Calculated properties

We ran r2SCAN meta-GGA on TiPt4 [I4/m, #87] and found that its theoretical density is 18.08 g/cm^3, its mean nearest-neighbour (NN) spacing is 2.769 Å, its unit-cell parameter a is 6.219 Å, its cell parameter along the c axis is 3.934 Å and its mean interatomic distance between platinum and its 12 nearest neighbouring atoms is 2.783 Å.
We ran r2SCAN meta-GGA on Sn3Ge2Pb7 [Cm] and found that its theoretical density is 7.311 g/cm^3, its mean nearest-neighbour (NN) spacing is 2.806 Å, its unit-cell parameter a is 15.74 Å, its lattice constant b is 4.674 Å, its cell parameter along the c axis is 13.38 Å and its β (conventional cell) is 115.7 deg.
When MgZn2SSe2 [P3m1, #156] is calculated with r2SCAN meta-GGA, the theoretical density is 5.173 g/cm^3, the mean nearest-neighbour (NN) spacing is 2.611 Å, the unit-cell parameter a is 3.739 Å, the cell parameter along the c axis is 9.147 Å and the average Zn-site bond length (6 nearest neighbors) is 2.632 Å.
We ran HSE06 hybrid DFT on Sc3LuO6 [P3m1, #156] and found that its theoretical density is 5.897 g/cm^3, its mean nearest-neighbour (NN) spacing is 2.127 Å, its unit-cell parameter a is 3.418 Å, its cell parameter along the c axis is 11.29 Å and its mean distance between the Sc site and its first-shell neighbors is 2.205 Å.
When fcc Pd (-1.6% biaxial strain in the (110) plane) is calculated with r2SCAN meta-GGA, the theoretical density is 11.96 g/cm^3, the mean nearest-neighbour (NN) spacing is 2.720 Å, the minimum first-shell coordination distance d_min of Pd is 2.720 Å, the longest Pd–X distance (X = first-shell neighbor) is 2.824 Å and the out-of-plane strain ε⊥ for the (110) orientation is 2.174 %. When unstrained Pd (Fm-3m) is measured, the density is 12 g/cm³ (at STP).
When LaLi2InO4 [P-3m1, #164] is calculated with HSE06 hybrid DFT, the theoretical density is 4.406 g/cm^3, the mean nearest-neighbour (NN) spacing is 1.908 Å, the unit-cell parameter a is 3.535 Å, the cell parameter along the c axis is 11.55 Å and the average Li-site bond length (2 nearest neighbors) is 1.769 Å.
When In2Al3As2Sb3 [R3m, #160] is calculated with r2SCAN meta-GGA, the theoretical density is 4.728 g/cm^3, the mean nearest-neighbour (NN) spacing is 2.610 Å, the unit-cell parameter a is 4.341 Å and the average Al-site bond length (4 nearest neighbors) is 2.632 Å.
When TaTi2Fe3Co3Si3 [Imm2, #44] is calculated with r2SCAN meta-GGA, the theoretical density is 8.278 g/cm^3, the mean nearest-neighbour (NN) spacing is 2.464 Å, the unit-cell parameter a is 4.055 Å, the lattice constant b is 12.16 Å, the cell parameter along the c axis is 5.737 Å and the mean interatomic distance between titanium and its 8 nearest neighbouring atoms is 2.477 Å.
We ran DFT (PBEsol) on Rb2GeSeTe [P21/m, #11] and found that its theoretical density is 3.901 g/cm^3, its mean nearest-neighbour (NN) spacing is 2.877 Å, its unit-cell parameter a is 9.157 Å, its lattice constant b is 4.328 Å, its cell parameter along the c axis is 9.856 Å and its β (conventional cell) is 101.2 deg.
We ran HSE06 hybrid DFT on CdMg3S2Te2 [Pm, #6] and found that its theoretical density is 3.682 g/cm^3, its mean nearest-neighbour (NN) spacing is 2.546 Å, its unit-cell parameter a is 7.462 Å, its lattice constant b is 4.312 Å, its cell parameter along the c axis is 7.499 Å and its β (conventional cell) is 109.4 deg.
When CaAs2O6 [P-31m] is calculated with DFT (PBEsol), the theoretical density is 4.544 g/cm^3, the mean nearest-neighbour (NN) spacing is 1.909 Å, the unit-cell parameter a is 4.870 Å, the cell parameter along the c axis is 5.086 Å and the average Ca-site bond length (6 nearest neighbors) is 2.369 Å. In the lab, CaAs2O6 (P-31m) shows a = 4.826, c = 5.082 Å (powder X-ray diffraction).
We ran r2SCAN meta-GGA on MgCd4S5 [Imm2] and found that its theoretical density is 4.245 g/cm^3, its mean nearest-neighbour (NN) spacing is 2.506 Å, its unit-cell parameter a is 4.129 Å, its lattice constant b is 20.63 Å, its cell parameter along the c axis is 5.824 Å and its mean interatomic distance between sulfur and its 4 nearest neighbouring atoms is 2.527 Å.
When Cs2AuAs [Cmcm] is calculated with r2SCAN meta-GGA, the theoretical density is 6.035 g/cm^3, the mean nearest-neighbour (NN) spacing is 3.099 Å, the unit-cell parameter a is 11.14 Å, the lattice constant b is 7.818 Å, the cell parameter along the c axis is 6.797 Å and the average Cs-site bond length (15 nearest neighbors) is 4.021 Å.
We ran r2SCAN meta-GGA on CaMg3Se4 [Cm, #8] and found that its theoretical density is 3.137 g/cm^3, its mean nearest-neighbour (NN) spacing is 2.599 Å, its unit-cell parameter a is 15.77 Å, its lattice constant b is 4.326 Å, its cell parameter along the c axis is 7.568 Å and its β (conventional cell) is 118.4 deg.
We ran r2SCAN meta-GGA on Mg7S2Se2Te3 [C2/m, #12] and found that its theoretical density is 4.154 g/cm^3, its mean nearest-neighbour (NN) spacing is 2.717 Å, its unit-cell parameter a is 17.39 Å, its lattice constant b is 3.940 Å, its cell parameter along the c axis is 9.770 Å and its β (conventional cell) is 112.2 deg.
We ran r²SCAN+D3(BJ) on Hf2TiSeS5 [Cm, #8] and found that its theoretical density is 5.438 g/cm^3, its mean nearest-neighbour (NN) spacing is 2.486 Å, its unit-cell parameter a is 13.39 Å, its lattice constant b is 3.582 Å, its cell parameter along the c axis is 8.519 Å and its β (conventional cell) is 105.8 deg.